First-principles data

* ordered In0.75Ga0.25N (P-4m2): DFT-PBEsol (remark: without LO-TO splitting) highest Γ-point phonon frequency 603 cm^-1
* Au2HgSiS3Te (Cm), +2.25% biaxial (001) strain at constant perpendicular cell length: DFT-r2SCAN (remark: without LO-TO splitting) highest Γ-point phonon frequency 497 cm^-1
* MnInAl2 (I4/mmm): SevenNet-0 (machine-learned potential) (remark: without LO-TO splitting) highest Γ-point phonon frequency 249 cm^-1
* Bi2VO5 (Cmc21): PET-OMat-S (machine-learned potential) (remark: without LO-TO splitting) highest Γ-point phonon frequency 804 cm^-1
* chalcopyrite copper gallium diselenide (I-42d), under an applied pressure of 2 GPa: DFT-r2SCAN (remark: without LO-TO splitting) highest Γ-point phonon frequency 257 cm^-1; vs experiment: CuGaSe2 (I-42d) at ambient pressure: highest zone-centre phonon = 257 cm⁻¹ (polarised infrared reflectivity)
* ordered Hg0.25Zn0.75S (R3m): DFT-PBEsol (remark: without LO-TO splitting) highest Γ-point phonon frequency 337 cm^-1
* Al5P3NSb (R3m): DFT-PBEsol (remark: without LO-TO splitting) highest Γ-point phonon frequency 656 cm^-1
* NiAl3 (C2/m), +2% uniaxial strain along [100], other dimensions held: DFT-r2SCAN (remark: without LO-TO splitting) highest Γ-point phonon frequency 401 cm^-1